Computed values

| Crystal | Space group | Case | Functional | Result | experimental value |
|---|---|---|---|---|---|
| C2Mn6SnZn | No. 123 | - | GGA-PBEsol | net spin moment 0.82 Bohr magnetons per atom | MnSn0.166667Zn0.166667C0.333333 (alloy, Pm-3m): saturation moment per atom 0.192 μB (1.8 K, isothermal magnetization M(H)) |
| O9Pb3TiZr2 | No. 65 | pressure: 12 GPa | GGA-PBEsol | cell volume per atom 12.7 Å3/atom | - |